Computed values

Task: estimate the r2SCAN result for magnesium zirconium trioxide [#62].
Answer: band-gap shift per unit pressure 14.1 meV/GPa, theoretical hydrostatic deformation potential of the gap (dE_g/dlnV) -2.46 eV, theoretical rate of change of the minimum vertical gap with the natural logarithm of volume -2.46 eV and bulk modulus −V(∂P/∂V) 174 GPa

Task: estimate the r2SCAN+rVV10 result for C₄H₉NO [#14].
Answer: band-gap shift per unit pressure -4.4 meV/GPa, theoretical hydrostatic deformation potential of the gap (dE_g/dlnV) 0.05 eV, theoretical rate of change of the minimum vertical gap with the natural logarithm of volume -0.32 eV and bulk modulus −V(∂P/∂V) 11.4 GPa

Task: estimate the r2SCAN+rVV10 result for Y₂CBr₂ [#166].
Answer: band-gap shift per unit pressure -23.6 meV/GPa, theoretical hydrostatic deformation potential of the gap (dE_g/dlnV) 0.80 eV, theoretical rate of change of the minimum vertical gap with the natural logarithm of volume 0.86 eV and bulk modulus −V(∂P/∂V) 33.7 GPa

Task: estimate the r2SCAN result for cesium lead fluorocarbonate [#187].
Answer: band-gap shift per unit pressure -12.2 meV/GPa, theoretical hydrostatic deformation potential of the gap (dE_g/dlnV) 0.60 eV and bulk modulus −V(∂P/∂V) 49.4 GPa

Q: What does r2SCAN give for Ba₄ZnTiTa₂O₁₂ [#141]?
A: The band-gap shift per unit pressure is -18.6 meV/GPa, the theoretical hydrostatic deformation potential of the gap (dE_g/dlnV) is 2.94 eV and the bulk modulus −V(∂P/∂V) is 158 GPa.

Q: What does r2SCAN+rVV10 give for CsNdS₂ [#194] (remark: 4f levels left out)?
A: The band-gap shift per unit pressure is -35.2 meV/GPa, the theoretical hydrostatic deformation potential of the gap (dE_g/dlnV) is 1.55 eV, the theoretical rate of change of the minimum vertical gap with the natural logarithm of volume is 2.20 eV and the bulk modulus −V(∂P/∂V) is 44.0 GPa.

Q: What does r2SCAN give for Ca₃Zr₂SnN₆ [#12]?
A: The band-gap shift per unit pressure is -1.6 meV/GPa, the theoretical hydrostatic deformation potential of the gap (dE_g/dlnV) is 0.27 eV, the theoretical rate of change of the minimum vertical gap with the natural logarithm of volume is -0.16 eV and the bulk modulus −V(∂P/∂V) is 167 GPa.

Task: estimate the r2SCAN result for benitoite-type BaTiSi₃O₉.
Answer: band-gap shift per unit pressure 37.4 meV/GPa, theoretical hydrostatic deformation potential of the gap (dE_g/dlnV) -4.49 eV, theoretical rate of change of the minimum vertical gap with the natural logarithm of volume -5.02 eV and bulk modulus −V(∂P/∂V) 120 GPa
When it is measured, the bulk modulus is 117.9 GPa (benitoite, low-pressure hexagonal, single crystal, single-crystal X-ray diffraction compression).

Q: What does r2SCAN+U give for YCrSeO₆ [#163]?
A: The band-gap shift per unit pressure is 12.8 meV/GPa, the theoretical hydrostatic deformation potential of the gap (dE_g/dlnV) is -2.13 eV, the theoretical rate of change of the minimum vertical gap with the natural logarithm of volume is -2.21 eV, the volume dependence of the magnetic moment, ∂ln m/∂ln V is 0.12 and the bulk modulus −V(∂P/∂V) is 167 GPa.

Q: What does r2SCAN+rVV10 give for Hg3ZrS2Cl6 [P21/c]?
A: The band-gap shift per unit pressure is -23.7 meV/GPa, the theoretical hydrostatic deformation potential of the gap (dE_g/dlnV) is 0.59 eV, the theoretical rate of change of the minimum vertical gap with the natural logarithm of volume is -1.85 eV and the bulk modulus −V(∂P/∂V) is 25.0 GPa.

Q: What does r2SCAN give for CaO2 [C2/c]?
A: The band-gap shift per unit pressure is 18.9 meV/GPa, the theoretical hydrostatic deformation potential of the gap (dE_g/dlnV) is -1.95 eV, the theoretical rate of change of the minimum vertical gap with the natural logarithm of volume is -1.64 eV and the bulk modulus −V(∂P/∂V) is 103 GPa.

Task: estimate the r2SCAN result for SrVOF₅ [#57].
Answer: band-gap shift per unit pressure -25.8 meV/GPa, theoretical hydrostatic deformation potential of the gap (dE_g/dlnV) 1.07 eV, theoretical rate of change of the minimum vertical gap with the natural logarithm of volume 1.00 eV and bulk modulus −V(∂P/∂V) 41.4 GPa

Task: estimate the r2SCAN result for lanthanum orthovanadate [#14].
Answer: band-gap shift per unit pressure 8.2 meV/GPa, theoretical hydrostatic deformation potential of the gap (dE_g/dlnV) -0.85 eV, theoretical rate of change of the minimum vertical gap with the natural logarithm of volume -1.32 eV and bulk modulus −V(∂P/∂V) 105 GPa
In the lab, LaVO4 (P21/c) shows a bulk modulus of 99 GPa (equation of state).

Task: estimate the r2SCAN+rVV10 result for 2H-tungsten(IV) telluride.
Answer: band-gap shift per unit pressure -59.7 meV/GPa, theoretical hydrostatic deformation potential of the gap (dE_g/dlnV) 2.04 eV, theoretical rate of change of the minimum vertical gap with the natural logarithm of volume -0.87 eV and bulk modulus −V(∂P/∂V) 34.2 GPa

Task: estimate the r2SCAN result for K2HfF6 [C2/c].
Answer: band-gap shift per unit pressure 12.4 meV/GPa, theoretical hydrostatic deformation potential of the gap (dE_g/dlnV) -0.59 eV, theoretical rate of change of the minimum vertical gap with the natural logarithm of volume -0.46 eV and bulk modulus −V(∂P/∂V) 47.4 GPa

Task: estimate the r2SCAN+U result for weberite-type Na₂NiCrF₇.
Answer: band-gap shift per unit pressure 22.2 meV/GPa, theoretical hydrostatic deformation potential of the gap (dE_g/dlnV) -1.49 eV, theoretical rate of change of the minimum vertical gap with the natural logarithm of volume -1.78 eV, volume dependence of the magnetic moment, ∂ln m/∂ln V 0.02 and bulk modulus −V(∂P/∂V) 67.3 GPa

Task: estimate the r2SCAN result for ordered Ba₀.₇₅Sr₀.₂₅O [#221].
Answer: band-gap shift per unit pressure -39.8 meV/GPa, theoretical hydrostatic deformation potential of the gap (dE_g/dlnV) 3.15 eV, theoretical rate of change of the minimum vertical gap with the natural logarithm of volume 3.15 eV and bulk modulus −V(∂P/∂V) 79.1 GPa

Q: What does r2SCAN give for Li₂P₂S₆ [#12]?
A: The band-gap shift per unit pressure is -26.6 meV/GPa, the theoretical hydrostatic deformation potential of the gap (dE_g/dlnV) is 0.47 eV, the theoretical rate of change of the minimum vertical gap with the natural logarithm of volume is 0.10 eV and the bulk modulus −V(∂P/∂V) is 17.7 GPa.

Task: estimate the r2SCAN result for Cs₂ZnH₄ [#62].
Answer: band-gap shift per unit pressure 60.5 meV/GPa, theoretical hydrostatic deformation potential of the gap (dE_g/dlnV) -0.88 eV, theoretical rate of change of the minimum vertical gap with the natural logarithm of volume -0.99 eV and bulk modulus −V(∂P/∂V) 14.6 GPa

Q: What does r2SCAN give for CaAg₂SnS₄ [#23]?
A: The band-gap shift per unit pressure is -195 meV/GPa, the theoretical hydrostatic deformation potential of the gap (dE_g/dlnV) is 5.26 eV, the theoretical rate of change of the minimum vertical gap with the natural logarithm of volume is 4.56 eV and the bulk modulus −V(∂P/∂V) is 26.9 GPa.

Task: estimate the r2SCAN result for K2CdP2O7 [C2/c].
Answer: band-gap shift per unit pressure 80.0 meV/GPa, theoretical hydrostatic deformation potential of the gap (dE_g/dlnV) -4.75 eV, theoretical rate of change of the minimum vertical gap with the natural logarithm of volume -4.75 eV and bulk modulus −V(∂P/∂V) 59.4 GPa

Q: What does r2SCAN+rVV10 give for Ba3GaSb3 [Pnma]?
A: The band-gap shift per unit pressure is -35.8 meV/GPa, the theoretical hydrostatic deformation potential of the gap (dE_g/dlnV) is 1.23 eV, the theoretical rate of change of the minimum vertical gap with the natural logarithm of volume is 1.23 eV and the bulk modulus −V(∂P/∂V) is 34.3 GPa.

Task: estimate the r2SCAN result for cubic GdNiSb.
Answer: band-gap shift per unit pressure 5.5 meV/GPa, theoretical hydrostatic deformation potential of the gap (dE_g/dlnV) -0.53 eV, theoretical rate of change of the minimum vertical gap with the natural logarithm of volume -0.38 eV, volume dependence of the magnetic moment, ∂ln m/∂ln V 0.06 and bulk modulus −V(∂P/∂V) 95.3 GPa

Task: estimate the r2SCAN+U result for TlFeF3 [Cmmm].
Answer: band-gap shift per unit pressure -15.7 meV/GPa, theoretical hydrostatic deformation potential of the gap (dE_g/dlnV) 1.27 eV, theoretical rate of change of the minimum vertical gap with the natural logarithm of volume 1.28 eV, volume dependence of the magnetic moment, ∂ln m/∂ln V 0.06 and bulk modulus −V(∂P/∂V) 81.0 GPa

Q: What does r2SCAN give for Zn₃AsP [#11]?
A: The band-gap shift per unit pressure is -161 meV/GPa, the theoretical hydrostatic deformation potential of the gap (dE_g/dlnV) is 5.33 eV and the bulk modulus −V(∂P/∂V) is 33.2 GPa.

Q: What does r2SCAN+U give for BaMn(SO₄)₂ [#148]?
A: The band-gap shift per unit pressure is 33.1 meV/GPa, the theoretical hydrostatic deformation potential of the gap (dE_g/dlnV) is -1.86 eV, the theoretical rate of change of the minimum vertical gap with the natural logarithm of volume is -2.11 eV, the volume dependence of the magnetic moment, ∂ln m/∂ln V is 0.00 and the bulk modulus −V(∂P/∂V) is 56.2 GPa.

Q: What does r2SCAN+U give for Ca2FeAsO6 [P4mm]?
A: The band-gap shift per unit pressure is 30.0 meV/GPa, the theoretical hydrostatic deformation potential of the gap (dE_g/dlnV) is -2.43 eV, the theoretical rate of change of the minimum vertical gap with the natural logarithm of volume is -2.52 eV, the volume dependence of the magnetic moment, ∂ln m/∂ln V is 0.14 and the bulk modulus −V(∂P/∂V) is 80.8 GPa.

Task: estimate the r2SCAN result for TmMoO₄Br [#2] (remark: 4f levels left out).
Answer: band-gap shift per unit pressure -18.2 meV/GPa, theoretical hydrostatic deformation potential of the gap (dE_g/dlnV) 1.09 eV, theoretical rate of change of the minimum vertical gap with the natural logarithm of volume 1.13 eV and bulk modulus −V(∂P/∂V) 60.0 GPa

Task: estimate the r2SCAN+U result for CaV2O4 [P1].
Answer: band-gap shift per unit pressure -15.0 meV/GPa, theoretical hydrostatic deformation potential of the gap (dE_g/dlnV) 2.29 eV, theoretical rate of change of the minimum vertical gap with the natural logarithm of volume 2.31 eV, volume dependence of the magnetic moment, ∂ln m/∂ln V 0.22 and bulk modulus −V(∂P/∂V) 153 GPa

Q: What does r2SCAN give for TaNbO₅ [#62]?
A: The band-gap shift per unit pressure is 46.4 meV/GPa, the theoretical hydrostatic deformation potential of the gap (dE_g/dlnV) is -5.11 eV, the theoretical rate of change of the minimum vertical gap with the natural logarithm of volume is -4.75 eV and the bulk modulus −V(∂P/∂V) is 110 GPa.

Q: What does r2SCAN give for Ba₂SrTeO₆ [#12]?
A: The band-gap shift per unit pressure is 80.4 meV/GPa, the theoretical hydrostatic deformation potential of the gap (dE_g/dlnV) is -8.78 eV, the theoretical rate of change of the minimum vertical gap with the natural logarithm of volume is -8.91 eV and the bulk modulus −V(∂P/∂V) is 109 GPa.

Task: estimate the r2SCAN+rVV10 result for ordered SrTe₀.₅Se₀.₅ [#160].
Answer: band-gap shift per unit pressure -52.8 meV/GPa, theoretical hydrostatic deformation potential of the gap (dE_g/dlnV) 2.12 eV, theoretical rate of change of the minimum vertical gap with the natural logarithm of volume 1.60 eV and bulk modulus −V(∂P/∂V) 40.1 GPa